Computed values

[PBEsol] rutile niobium(IV) oxide: volume = 11.6 Å³/atom [experiment: NbO2 (I41/a): volume 11.68 Å³/atom (diffraction)]
[r2SCAN] Pd in I4/mmm: volume = 15.1 Å³/atom [experiment: Pd (Fm-3m): volume 14.71 Å³/atom (diffraction)]